First-principles data

Formula	Symmetry	Case	Functional	Remark	Result	observed
Ca<sub>2</sub>La<sub>2</sub>Sb<sub>3</sub>	No. 199	-	r²SCAN	-	volume per atom 32.2 Å^3/atom	-
Cs<sub>4</sub>HgS<sub>2</sub>	No. 156	-	r2SCAN with spin-orbit coupling	-	CB-edge spin splitting Δ<sub>c</sub> from r2SCAN 289 meV; r2SCAN share of the spin texture along one axis near the VBM 100 %; VBM spin splitting (r2SCAN) 29 meV; r²SCAN linear spin-splitting constant α<sub>VBM</sub> 0.19 eV Å; valley splitting at the valence band maximum (r2SCAN) 0.000 meV	-
wolframite-type ScTaO<sub>4</sub>	-	-	an optimally tuned hybrid (PBE-based)	-	tuned short-range exact-exchange admixture 25.3 %; second central moment of the Wannier function used in the tuning procedure 1.07 Å²	-
MgRhB4	Cmmm	-	r²SCAN	-	theoretical density 5.03 g cm⁻³; E<sub>compound</sub> − E<sub>competing</sub> phases 52 meV atom⁻¹; cohesive energy (E<sub>coh</sub>) 5.57 eV atom⁻¹; N(E<sub>F</sub>) 0.15 per eV per atom	-
PtSc<sub>6</sub>Cl<sub>10</sub>	No. 12	-	r2SCAN+rVV10	-	theoretical density 3.49 g cm⁻³; E<sub>compound</sub> − E<sub>competing</sub> phases 54 meV atom⁻¹; cohesive energy (E<sub>coh</sub>) 4.74 eV atom⁻¹; N(E<sub>F</sub>) 0.20 per eV per atom	-
HP-RbB<sub>3</sub>O<sub>5</sub>	-	-	DD-r2SCANH with spin-orbit coupling	-	calculated band-gap energy 9.99 eV	-
HgHSO<sub>4</sub>	No. 14	-	the Bethe-Salpeter equation (on r2SCAN's bands)	-	E<sub>b</sub>^BSE (lowest singlet exciton) 1.100 eV; energy separation from S<sub>1</sub> to the first bright excitonic state 0.000 meV; energy spacing from the lowest singlet exciton (S<sub>1</sub>) to the first nondark one 0.000 meV; first bright exciton's total oscillator strength 0.32 per nm³; lowest bright exciton oscillator strength for optimally polarised light 1.0 per nm³; exciton singlet–triplet splitting 1005.5 meV	-
Na<sub>3</sub>SbSeS<sub>3</sub>	No. 160	temperature: 300	self-consistent phonons (a learned potential corrected by PBEsol, on DFT's structure as the potential relaxed it when warm)	-	dynamical stabilization temperature (SCPH, PBEsol-corrected potential) 760 K	-
Na2Sn2O3	R32	-	r²SCAN	without LO-TO splitting	highest optical phonon frequency at Γ 671 1/cm	-
YCd2In	Fm-3m	-	GGA-PBEsol	-	ΔH<sub>f</sub> -0.27 eV atom⁻¹	-
ZnSnN<sub>2</sub>	No. 26	-	HSE	-	calculated band-gap energy 1.35 eV	-
Ba4Sb2ICl	R-3m	-	an optimally tuned hybrid with spin-orbit coupling	-	calculated band-gap energy 1.75 eV	-
ordered In<sub>0.25</sub>Al<sub>0.75</sub>As	No. 121	-	HSE	-	calculated E<sub>g</sub> (direct) 2.17 eV	-
CaI<sub>2</sub>·H<sub>2</sub>O	No. 44	-	r²SCAN	-	volume per atom 23.9 Å^3/atom	-
ZnSb<sub>2</sub>	No. 20	-	HSE	-	calculated E<sub>g</sub> (direct) 1.57 eV	-
A-type Y<sub>2</sub>O<sub>3</sub>	-	-	r²SCAN	-	ΔH<sub>f</sub> -3.82 eV atom⁻¹	Y2O3 (α, Ia-3): formation enthalpy -1905.4 kJ/mol (298 K)
AuCl	No. 141	-	r²SCAN	-	AMSET carrier mobility at an n-type doping level of 10¹⁹ cm⁻³ and T = 300 K 228 cm²/(V s)	-
Tl<sub>3</sub>SbS<sub>3</sub>	No. 160	-	GGA-PBE	-	ΔH<sub>f</sub> -0.30 eV atom⁻¹	-
LiZrNbN<sub>3</sub>	No. 44	-	GGA-PBEsol	-	ΔH<sub>f</sub> -1.40 eV atom⁻¹	-
CaI2	C2/m	-	DD-r2SCANH with spin-orbit coupling	-	difference between the lowest direct and fundamental band gaps (E<sub>dir</sub> − E<sub>g</sub>) in DD-r2SCANH 0.21 eV	-
MgHfBi	I4/mmm	-	GGA-PBEsol	-	logarithmic average phonon frequency ω<sub>log</sub> 11.7 meV; product λ⟨ω²⟩ of EPC constant and mean square phonon frequency 36 meV²	-
jadeite (NaAlSi<sub>2</sub>O<sub>6</sub>)	No. 15	-	Boltzmann equation in r2SCAN	-	ratio of coherence conductivity κ<sub>c</sub> to total lattice thermal conductivity κ<sub>L</sub> at 300 K (BTE with the r2SCAN functional) 7 %; average lattice thermal conductivity at 300 K (r2SCAN) 8.89 W m-1 K-1; κ<sub>L</sub> anisotropy (max/min) at 300 K from the r²SCAN phonon BTE 1.48; lattice thermal conductivity along the least conductive direction at 300 K (BTE, r2SCAN) 7.54 W m-1 K-1; average relative linewidth ⟨Γ/ω⟩ at 300 K from the r2SCAN phonon Boltzmann equation 1.4 %	thermal conductivity 6.661 W/(m K) (jadeite)
SrAgO2	Cmcm	-	r2SCAN+rVV10	-	volume per atom 15.6 Å^3/atom	-
CaPb<sub>2</sub>F<sub>6</sub>	No. 71	-	HSE	-	calculated band-gap energy 5.78 eV	-
RaHfS<sub>3</sub>	No. 62	-	r2SCAN+rVV10	-	lowest optical phonon frequency at Γ 41 1/cm; wavenumber of the highest vibrational mode at the Brillouin zone center with TO–LO splitting 361 1/cm; average polar-mode frequency ⟨ω⟩ 105 1/cm	-
SrNi<sub>2</sub>P<sub>2</sub>	No. 139	-	GGA-PBEsol	-	volume per atom 15.0 Å^3/atom	-
cubic antiperovskite Sr<sub>3</sub>AsN	-	-	PBEsol, harmonic	-	lowest Γ-point optical phonon frequency (PBEsol, negative if imaginary) 56 1/cm; GGA-PBEsol frequency of the top Gamma-point phonon excluding the LO shift 264 1/cm; lowest cell-doubling zone-boundary phonon frequency from PBEsol (imaginary frequencies given as negative) -48 1/cm; largest imaginary phonon frequency from PBEsol (shown as negative, 0 if none) -48 1/cm; highest phonon frequency calculated with PBEsol 439 1/cm	-
L12 YPt3	Pm-3m	-	BEEF-vdW	-	volume per atom 17.9 Å^3/atom	volume 16.84 Å³/atom (diffraction)
Li<sub>2</sub>TlAlS<sub>4</sub>	No. 121	-	mBJ	-	calculated Tran–Blaha modified Becke–Johnson (TB-mBJ) electronic band gap 2.30 eV	-
Mg<sub>2</sub>PtCd	No. 225	wavelength: 633, thickness: 10	GGA-PBEsol	-	minimum plasma energy over polarizations 7.66 eV; intermediate-to-maximum principal plasma frequency ratio 1; reflectivity at 633 nm 77 %; −ε<sub>1</sub>/ε<sub>2</sub> at 633 nm 1.02; lightness L* 92; red–green coordinate a* -3	-
ordered InSe<sub>0.5</sub>S<sub>0.5</sub>	No. 15	-	r2SCAN+rVV10	-	electron effective mass 0.32 m₀	-
SnICl	No. 62	-	r2SCAN, of the electrons alone, at long wavelengths	-	Δn 0.370; refractive index n 2.459	-